Experiment gives SrNiSn3 (I4mm) a volume of 24.44 Å³/atom (diffraction). At the r²SCAN level, SrNiSn3 (I4mm) shows a mean atomic volume of 24.6 Å³/atom.
At the EAM (force field) level, Co<sub>4</sub>PdNi (Amm2, No. 38) shows a mean atomic volume of 11.8 Å³/atom.
At the HSE level, Ni<sub>3</sub>ZnO<sub>7</sub> (R-3, No. 148) shows a mean atomic volume of 10.1 Å³/atom.
According to r²SCAN+D3(BJ), Pt<sub>2</sub>SSe<sub>3</sub> (Cm, No. 8) has a mean atomic volume of 20.5 Å³/atom.
At the r²SCAN+D3(BJ) level, Hf<sub>3</sub>ZrSeTe<sub>7</sub> (Cm, No. 8) shows a mean atomic volume of 30.3 Å³/atom.
At the GGA-PBEsol level, AlGaO<sub>3</sub> (P6<sub>1</sub>, No. 169) shows a mean atomic volume of 12.8 Å³/atom.
According to HISS+SOC, Nb<sub>10</sub>CuRh (C2/m, No. 12) has a mean atomic volume of 17.0 Å³/atom.
According to r²SCAN, Hf8NiGe3 (P422) has a mean atomic volume of 18.8 Å³/atom.
At the PET-OMAD-S (machine-learned potential) level, La<sub>4</sub>Cs<sub>4</sub>Se<sub>3</sub>STe<sub>4</sub> (R3m, No. 160) shows a mean atomic volume of 37.6 Å³/atom.
According to r²SCAN, La<sub>3</sub>In<sub>2</sub> (Immm, No. 71) has a mean atomic volume of 32.2 Å³/atom.
At the r²SCAN level, CaCdNb4O12 (C2/m) shows a mean atomic volume of 13.0 Å³/atom.
Measurements on YGa2 (P6/mmm) find a volume of 21.10 Å³/atom (diffraction). According to SevenNet-0 (machine-learned potential), YGa<sub>2</sub> (P6/mmm, No. 191) has a mean atomic volume of 21.2 Å³/atom.
At the r²SCAN+D3(BJ) level, HfSe<sub>3</sub> (P2<sub>1</sub>/m, No. 11) shows a mean atomic volume of 23.5 Å³/atom.
At the GGA-PBEsol level, eta-Mn<sub>3</sub>N<sub>2</sub> (I4/mmm, No. 139) (remark: not the ground state) shows a mean atomic volume of 9.2 Å³/atom.
According to GGA-PBEsol, Sc3CuO (Cmcm) has a mean atomic volume of 15.6 Å³/atom.
At the GGA-PBEsol level, CuSn<sub>4</sub> (Ccce, No. 68) shows a mean atomic volume of 23.3 Å³/atom.
According to r²SCAN+rVV10, iron cobalt telluride (FeCoTe4) (P2/m, monoclinic) has a mean atomic volume of 23.6 Å³/atom.
According to GGA-PBEsol, Y<sub>3</sub>GaSe<sub>2</sub> (Immm, No. 71) has a mean atomic volume of 23.6 Å³/atom.
According to GGA-PBEsol, Ba2SnBi2 (Cmc21) has a mean atomic volume of 38.6 Å³/atom.
According to r²SCAN+rVV10, Tl2SnF2Br3Cl (Cm) has a mean atomic volume of 26.4 Å³/atom.
At the GGA-PBEsol level, KHCl<sub>2</sub> (C2/m, No. 12) shows a mean atomic volume of 30.3 Å³/atom.
According to r²SCAN, CrW<sub>5</sub>B<sub>8</sub> (C2, No. 5) (remark: doubtful) has a mean atomic volume of 9.5 Å³/atom.
According to SevenNet-l3i5+D3(BJ) (machine-learned potential), SrCa<sub>5</sub>O<sub>6</sub> (C2/m, No. 12) has a mean atomic volume of 14.3 Å³/atom.
According to GGA-PBEsol, Sc6Te2Se (C2/m) has a mean atomic volume of 22.0 Å³/atom.